Computed values

1. Bi8Te9 (space group R-3m): GGA-PBE net spin moment 0.0 μB/atom
2. BiLi11O8 (space group C2/c): r²SCAN net spin moment 0.0 μB/atom
3. As2CsLu3Se2 (space group R-3m): HSE computed direct gap Eg^dir 1.92 eV
4. Mn4SbI5 (space group P-1): r²SCAN+U net spin moment 0.0 μB/atom
5. As7Sm2Zn7 (space group R3m): r²SCAN (remark: 4f moments left out) net spin moment 0.0 μB/atom
6. MgO7Ra2Si2 (space group P-421m): r²SCAN E_form -3.2 eV atom⁻¹
7. Cl4CrK2 (space group Cmce): r²SCAN+rVV10 E_form -2.0 eV atom⁻¹; vs lab value: Cl4CrK2 (phase not stated): formation enthalpy -303.6 kcal/mol
8. Al4Ga2O9 (space group C2/m): r²SCAN E_form -2.9 eV atom⁻¹
9. Cl3LiZn (space group Cmc21): r²SCAN+rVV10 theoretical density 2.79 g/cm³, energy relative to competing phases 8 meV/atom, cohesive energy per atom 3.15 eV atom⁻¹
10. NaTaCl6 (space group P312): r²SCAN E_form -1.7 eV atom⁻¹; vs lab value: NaTaCl6 (phase not stated): formation enthalpy -1288.6 kJ/mol (single crystal, 298 K)
11. URuB4 (space group Cmmm): r²SCAN average volume per atom 10 Å³ per atom
12. Gd2Re3Ru (space group P63/mmc): r²SCAN E_form -0.2 eV atom⁻¹
13. O6RhRuTc (space group P42nm): r²SCAN theoretical density 6.91 g/cm³, energy relative to competing phases -11 meV/atom, cohesive energy per atom 5.20 eV atom⁻¹, Fermi-level density of states 0.32 per eV per atom
14. I3Li6N (space group I4/m): GW (G₀W₀@HSE06) computed bandgap energy 4.5 eV
15. CCdO3 (space group Pnma): r²SCAN average volume per atom 12 Å³ per atom; vs lab value: CCdO3 (R-3c): volume 11.39 Å³/atom (diffraction)
16. K3AcBr6 (space group R3): r²SCAN0 E_form -2.2 eV atom⁻¹
17. Be2C9Sc2Ta6 (space group R-3m): r²SCAN theoretical density 10.66 g/cm³, energy relative to competing phases 46 meV/atom, cohesive energy per atom 7.62 eV atom⁻¹, Fermi-level density of states 0.20 per eV per atom
18. Ge3O7Rb2 (space group R-3): HSE average volume per atom 14 Å³ per atom
19. ilmenite AgO3Sb: AFQMC on cohesion (with the RPA's size correction) AFQMC atomization energy per atom 3.88 eV atom⁻¹, relative correlation contribution to the cohesive energy 55 %
20. ordered Sr0.5Ca0.5BrF (space group Pmma): HSE average volume per atom 23 Å³ per atom
21. half-Heusler LiMgP: HSE E_form -0.9 eV atom⁻¹
22. FInO (space group P42/m): HSE computed direct gap Eg^dir 3.29 eV
23. Na6VBr8 (space group Fm-3m): r²SCAN+U+rVV10 (remark: the magnetic order is undecided) maximum local magnetic moment 2.62 μB, volume magnetization μ0M 0.09 T, E(lowest non-FM order) − E(FM) 0.0 meV per magnetic atom
24. KAgTe (space group P63/mmc): HSEsol computed bandgap energy 1.3 eV